First-principles data

Calculations on Rh5Ge3 (Cmmm) with DFT (r2SCAN) yield a calculated band gap of 0.00 eV. Experiment gives Rh5Ge3 (Pbam) a band gap of 0 eV (a metal, no gap).
Calculations on ordered Cd$_{0.25}$Mg$_{0.75}$O (R3m, No. 160) with PBEsol+U yield a calculated band gap of 1.12 eV.
Calculations on MgSc2Pd3 (P4/mmm) (+1.2% uniaxial strain along [110]) with hybrid DFT (HSE06) yield a calculated band gap of 0.00 eV.
With WC, we obtain for Ni$_3$In (P6$_3$/mmc, No. 194) (-0.8% axial strain in the [1-100] direction) a calculated band gap of 0.00 eV. In the lab, unstrained Ni3In (P63/mmc) shows a band gap of 0 eV (a metal, no gap).
With r2SCAN0, we obtain for LuZnPO (R-3m) a calculated band gap of 2.60 eV.
With WC, we obtain for BaSi (Pnma, No. 62) a calculated band gap of 0.00 eV.
With B3PW91, we obtain for MgHfIrIn (F-43m, No. 216) a calculated band gap of 1.63 eV.
Calculations on antiperovskite Mn$_4$N with HSE03 yield a calculated band gap of 0.00 eV.
Calculations on LiCdSeCl (R3m, No. 160) (cell parameters taken from LiMgSeCl) with hybrid DFT (HSE06) yield a calculated band gap of 2.64 eV.
With HSE12, we obtain for α-TiAu a calculated band gap of 0.00 eV.
With DFT (PBEsol), we obtain for Nb$_2$TaC$_3$ (Immm, No. 71) a calculated band gap of 0.00 eV.
Calculations on Zr3CuAu2Ga3Sn3 (P-1) (-3% biaxial strain in the (010) plane, other dimensions held) with DFT (PBEsol) yield a calculated band gap of 0.00 eV.
Calculations on 1T-PtSe2 (P-3m1) (+1% uniaxial strain along [11-20]) with HSE06+D3(BJ) (remark: doubtful: it relaxed to a cell whose proportions differ from the given one's by over 8%) yield a calculated band gap of 0.00 eV. Experimentally, PtSe2 (1T, P-3m1) has a band gap of 0.62 eV (film, bilayer, scanning tunneling spectroscopy).
With hybrid DFT (HSE06), we obtain for Ir$_4$NbV$_3$ (I4/mmm, No. 139) a calculated band gap of 0.00 eV.
Calculations on MgCdGe2P4 (I-4) (on the lattice of MgCdSi2P4) with HISS yield a calculated band gap of 2.21 eV.
With HSE12, we obtain for double perovskite Cs$_2$NaYCl$_6$ a calculated band gap of 7.04 eV.
Calculations on Co$_2$SnGe$_2$ (P-3m1, No. 164) (cell parameters taken from Co$_2$GaGe$_2$) with vdW-DF-C09 yield a calculated band gap of 0.00 eV.
With DFT (r2SCAN), we obtain for HfCo3Zn2 (P4/mmm) a calculated band gap of 0.00 eV.
With HSE06+D3(BJ), we obtain for ZrMo3S5Te3 (P3m1) a calculated band gap of 0.00 eV.
With HSEsol, we obtain for TaFePtPd (I-4m2, No. 119) (+2% equibiaxial strain in (001), other strain components zero) a calculated band gap of 0.00 eV.
With HISS, we obtain for CaRhSn (P4/nmm, No. 129) a calculated band gap of 0.00 eV.
With DFT (LDA), we obtain for ZnLaPt$_2$Al$_2$ (P-3m1, No. 164) a calculated band gap of 0.00 eV.
With WC, we obtain for LaRu2GeP (I4mm) a calculated band gap of 0.00 eV.
Calculations on stannite-type CuMn$_2$InSe$_4$ (I-42m, No. 121) (ε$_{biax}$ = -0.75% in the (001) plane) with hybrid DFT (HSE06) yield a calculated band gap of 1.91 eV.
With HISS, we obtain for Cs3Rb2CuSb2 (R-3m) a calculated band gap of 1.82 eV.
With rev-vdW-DF2, we obtain for Nb$_3$Mo$_3$RuRh (Pmm2, No. 25) a calculated band gap of 0.00 eV.
With HSE12, we obtain for GaAl$_3$N$_3$Sb (Cm, No. 8) a calculated band gap of 0.00 eV.
With hybrid DFT (HSE06), we obtain for SrAlO$_3$ (Pm-3m, No. 221) ([110]–[001] shear strain: +1.5%) a calculated band gap of 0.00 eV.
Calculations on Fe9Ge (C2/m) with hybrid DFT (HSE06) yield a calculated band gap of 0.00 eV.
Calculations on HfTaB4 (Pmmm) with mBEEF yield a calculated band gap of 0.00 eV.
Calculations on Mn$_2$FePb (P4/mmm, No. 123) with PBEsol+DMFT yield a calculated band gap of 0.00 eV.
With hybrid DFT (HSE06), we obtain for MoNi$_2$Al (P4/mmm, No. 123) ([110]–[001] shear strain: +4.5%) a calculated band gap of 0.00 eV.